According to EAM (force field), A15 AlMo3 (Pm-3n) ((001) plane strained biaxially by +1.2%) has a volume of 16.7 Å³/atom.
At the MACE-MPA-0 (machine-learned potential) level, WTa (Cmmm) (uniaxial strain ε = -1.5% along [001]) shows a volume of 16.9 Å³/atom.
At the GGA-PBEsol level, Ni6Pt3Fe2Mn (Pmm2) ((100) plane strained biaxially by +3.6%) shows a volume of 12.3 Å³/atom.
At the PET-OMat-S (machine-learned potential) level, ordered Sn0.75Si0.25O2 (P2) (uniaxial strain ε = +2% along [100]) shows a volume of 11.2 Å³/atom.
At the LDA level, GeBiSbS4 (I-4m2) (at p = 2 GPa) shows a volume of 22.1 Å³/atom.
At the PET-OMat-S (machine-learned potential) level, Ti2SrBaO6 (I4mm) shows a volume of 12.9 Å³/atom.
At the MACE-MPA-0+D3(BJ) (machine-learned potential) level, Ga3InSe2S2 (P3m1) ((10-10) plane strained biaxially by +3.6%) shows a volume of 26.3 Å³/atom.
At the PW91 level, 4H-SiC shows a volume of 10.5 Å³/atom. Measurements on SiC (R3m) find a volume of 10.35 Å³/atom (diffraction).
According to PET-OMat-S (machine-learned potential), C5HfN8 (I-4) has a volume of 9.1 Å³/atom.
At the GGA-PBEsol level, Ta2HfC3 (I4/mmm) shows a volume of 11.3 Å³/atom.
According to SevenNet-l3i5 (machine-learned potential), Ni2CoFeB2 (Fmm2) (uniaxial strain ε = -2.4% along [010]) has a volume of 8.8 Å³/atom.
At the r²SCAN level, MgAg2 (Immm) shows a volume of 17.7 Å³/atom.
According to GGA-PBEsol, AlGa2BP4 (Pm) has a volume of 17.8 Å³/atom.
According to PBE+D3(BJ), cubic Cs3Sb (Fm-3m) ((110) plane strained biaxially by +1.6%) has a volume of 49.9 Å³/atom.
According to GGA-PBE, ordered Ta0.5Nb0.5C (P-6) (at p = 4 GPa) has a volume of 12.0 Å³/atom.
According to GGA-PBE, GeHfO4 (F-43m) has a volume of 25.4 Å³/atom. Experiment gives GeHfO4 (I41/a) a volume of 10.34 Å³/atom (diffraction).
At the LDA level, PbSn3O4 (R3m) (at p = 1 GPa) shows a volume of 19.4 Å³/atom.
According to AM05, TaWCr2P4 (Amm2) has a volume of 13.3 Å³/atom.
According to SCAN, Sn5C3Ge2 (P3m1) has a volume of 21.0 Å³/atom.
At the SevenNet-l3i5 (machine-learned potential) level, Cu2Ag2PF (P4mm) shows a volume of 15.4 Å³/atom.
At the MS2 level, BiCuOTe (P4/nmm) ((001) plane strained biaxially by +0.5%) shows a volume of 19.0 Å³/atom.
At the GGA-PBEsol level, Pt6STe5 (Cm) shows a volume of 21.7 Å³/atom.
At the optB88-vdW level, TiGeO4 (Cmmm) ((001) plane strained biaxially by +0.8%) shows a volume of 10.4 Å³/atom.
According to r2SCAN+rVV10, ReZrS2Te2 (P-6m2) (at p = 2 GPa) has a volume of 22.0 Å³/atom.